Simulation summary

When the (110) facet of half-Heusler ScAuSn in F-43m (11.5 Å film) is calculated with LDA, the calculated Eg is 0.00 eV.
We ran HSE06@PBE on the (010) facet of TeO2 in P212121 (9.9 Å film) and found that its calculated Eg is 4.14 eV. Measurements on bulk TeO2 (α, P41212) find an optical gap of 3.75 eV.
When Sn2GeSiO8 in P2/m is calculated with PBEsol, the calculated Eg is 1.48 eV.
When Ba2SrZrSn2O9 in P3m1 is calculated with PBE, the calculated Eg is 2.48 eV.
When AuAlSe2 in Pmn21 is calculated with HSE06@PBE, the calculated Eg is 0.97 eV.
We ran LDA (VWN) on Sn2SeTe in P4/mmm and found that its calculated Eg is 0.00 eV.
We ran LDA on the (11-20) surface of PbSnSSe in R3m (8.4 Å film) and found that its calculated Eg is 0.88 eV.
We ran HSE06@PBE on LiPbOI in C2/m and found that its calculated Eg is 3.26 eV.
When Ge4SSeTe2 in Pmm2 is calculated with HSE06, the calculated Eg is 0.57 eV.
We ran MS2 on GeSiO4 in P21212 and found that its calculated Eg is 3.32 eV.
We ran PBEsol on NiCuSb2 in P-3m1 and found that its calculated Eg is 0.00 eV.
When the (0001) surface of Cu3Ga in P63/mmc (4.3 Å film) is calculated with PW91, the calculated Eg is 0.00 eV.
When a (010) film of ZrO2 (about 10 Å thick) is calculated with AM05, the calculated Eg is 3.23 eV.
We ran optB88-vdW on HfSn2Se6 in C2/m (remark: doubtful: the gap is so narrow that the bands may be crossed or inverted) and found that its calculated Eg is 0.06 eV.
When AlPS4 in I-4 is calculated with HSEsol, the calculated Eg is 3.22 eV.
When a two-dimensional (2D) nanosheet of CrSBr in Pmmn (1 layer) is calculated with HSE03, the calculated Eg is 1.80 eV. In the lab, CrSBr (Pmmn) shows an optical gap of 1.33 eV (film, 3 layers, 4 K, micro-photoluminescence).
When the (010) surface of LuSc2N3 in Immm (4.6 Å film) is calculated with PBE, the calculated Eg is 0.46 eV.
We ran HSE06@PBE on the (11-20) facet of wurtzite AlSb (8.7 Å film) and found that its calculated Eg is 1.86 eV. Experimentally, bulk AlSb (F-43m) has a band gap of 1.6 eV (300 K).
We ran LDA on the (001) facet of rocksalt VC (18.5 Å film) and found that its calculated Eg is 0.00 eV. In experiments on bulk VC (NaCl type, Fm-3m), the band gap is 0 eV (a metal, no gap).
We ran rev-vdW-DF2 on the (001) surface of Cr in Im-3m (5.6 Å film) (remark: doubtful) and found that its calculated Eg is 0.00 eV. As measured, bulk Cr (bcc, Im-3m) has a band gap of 0 eV (a metal, no gap).
We ran PBE on the (100) facet of Cu3In2AlO6 in C2/m (21.4 Å film) and found that its calculated Eg is 0.17 eV.
We ran PBE on the (100) facet of trirutile MgTa2O6 (7.2 Å film) and found that its calculated Eg is 3.12 eV. In the lab, bulk MgTa2O6 (P42/mnm) shows a band gap of 4.28 eV (absorption edge in optical transmission).
When the (010) surface of AlBN2 in Cm (5.4 Å film) is calculated with PBEsol, the calculated Eg is 2.15 eV.
When the (100) facet of rutile-type MgF2 (9.4 Å film) is calculated with HSE06@PBE, the calculated Eg is 8.60 eV. When bulk MgF2 (P42/mnm) is measured, the band gap is 12.0 eV.
We ran PW91 on the (0001) facet of beta-Si3N4 (7.3 Å film) and found that its calculated Eg is 1.85 eV. In experiments on bulk Si3N4 (amorphous), the band gap is 5.0 eV (approximate value).
When the (11-20) surface of Pb4C3Ge in P3m1 (7.9 Å film) is calculated with PBE, the calculated Eg is 0.19 eV.
We ran optB88-vdW on RuNiSi2 in P21 and found that its calculated Eg is 0.00 eV.
When SnPb3TeSe3 in Pm is calculated with rVV10 (remark: doubtful: the gap is so narrow that the bands may be crossed or inverted), the calculated Eg is 0.10 eV.
When the (0001) surface of Rh3Si2 in P-3m1 (5.0 Å film) is calculated with PBEsol, the calculated Eg is 0.00 eV.
When the (001) facet of B11 TiCu (5.8 Å film) is calculated with WC, the calculated Eg is 0.00 eV.
We ran HSE06@PBE on the (110) surface of CsKF2 in P4/mmm (8.8 Å film) and found that its calculated Eg is 6.23 eV.
We ran B3LYP on the (010) facet of wolframite-type ScTaO4 (17.0 Å film) and found that its calculated Eg is 5.95 eV.